Q: What does DFT-r2SCAN give for rhombohedral ordered Hf₀.₅Ti₀.₅C (R3̄m)?
A: The V/N is 11.3 Å3/atom.

Q: What does r2SCAN+rVV10 give for orthorhombic InSi₂P (Pmn2₁)?
A: The V/N is 22.5 Å3/atom.

Q: What does DFT-r2SCAN give for filled skutterudite CeFe₄Sb₁₂?
A: The V/N is 22.4 Å3/atom.

Q: What does r2SCAN+U give for GaVO4 (C2/m)?
A: The V/N is 11.3 Å3/atom.

Q: What does r2SCAN+rVV10 give for trigonal CsKSn₂Sb₂ (P3m1)?
A: The V/N is 38.3 Å3/atom.

Task: estimate the r2SCAN+rVV10 result for tetragonal Mg₄Be₁₆Se₁₇S₃ (P4̄m2).
Answer: V/N 18.2 Å3/atom

Q: What does r2SCAN+rVV10 give for orthorhombic Ag₂SnTe₃ (Cmc2₁)?
A: The V/N is 33.0 Å3/atom.

Q: What does r2SCAN+rVV10 give for orthorhombic Pb₃Bi₂Te₆ (Fddd)?
A: The V/N is 35.0 Å3/atom.

Task: estimate the DFT-r2SCAN result for Gd2Si2O7 (P-1).
Answer: V/N 12.3 Å3/atom
Measurements on it find a volume of 12.29 Å³/atom (diffraction).

Q: What does DFT-r2SCAN give for cubic Na₈SrCa(CN₂)₆ (Pm3̄m)?
A: The V/N is 13.9 Å3/atom.

Q: What does DFT-r2SCAN give for orthorhombic Tl₂HgS₂ (Pnnm)?
A: The V/N is 30.6 Å3/atom.

Task: estimate the DFT-r2SCAN result for orthorhombic RbBiF₄ (Ama2).
Answer: V/N 19.7 Å3/atom